First-principles data

Within DFT (LDA), ordered Zr0.5Ti0.5Te3 (Pm, #6) is found to have a volume per atom of 27 Å³/atom.
Within GFN1-xTB (tight binding), B3N2As (I-4m2, #119) is found to have a volume per atom of 8 Å³/atom.
Measurements on NiGe (Pnma) find a volume of 13.40 Å³/atom (diffraction). NiGe (Pmmn, #59) was studied in r²SCAN+SOC, where its volume per atom equals 13 Å³/atom.
As measured, unstrained ZnCu2SiS4 (Pmn21) has a volume of 18.26 Å³/atom (296 K, diffraction). Within PET-OMat-S (machine-learned potential), wurtz-kesterite ZnCu2SiS4 (-2% uniaxial strain parallel to [100]) is found to have a volume per atom of 18 Å³/atom.
Al2AgNaS4 (I-4, #82) (under biaxial strain of -1% in the (001) plane) was studied in CHGNet 0.3.0 (machine-learned potential), where its volume per atom equals 22 Å³/atom.
Within DFT (r2SCAN), Mg3PBr3 (Pm-3m, #221) is found to have a volume per atom of 23 Å³/atom.
Bi2Pt2Pd (R-3m, #166) was studied in DFT (PBEsol), where its volume per atom equals 21 Å³/atom.
Within DFT (r2SCAN), AlLa2Te (P4/mmm, #123) is found to have a volume per atom of 34 Å³/atom.
Within DFT (PBEsol), Zn3Si (P63/mmc, #194) is found to have a volume per atom of 15 Å³/atom.
CoLaSi3 (I4mm, #107) was studied in LAK, where its volume per atom equals 17 Å³/atom.
Within PET-OMat-S (machine-learned potential), RbVOCl4 (C2) (remark: doubtful: it relaxed to a cell whose proportions differ from the given one's by over 8%) is found to have a volume per atom of 30 Å³/atom.
Within GFN1-xTB (tight binding), ordered Ga0.5Al0.5As (P3m1, #156) is found to have a volume per atom of 23 Å³/atom.
V4CoTiHf2Ge4 (Amm2, #38) was studied in SG4, where its volume per atom equals 15 Å³/atom.
Zr4Al5B3 (P-6m2) was studied in DFT (LDA), where its volume per atom equals 15 Å³/atom.
As measured, HgS (F-43m) has a volume of 25.05 Å³/atom (diffraction). Within r²SCANh, HgS (P42/mnm, #136) is found to have a volume per atom of 27 Å³/atom.
Within r²SCAN+D3(BJ)-ATM, AlInScMg (Pmmm, #47) is found to have a volume per atom of 20 Å³/atom.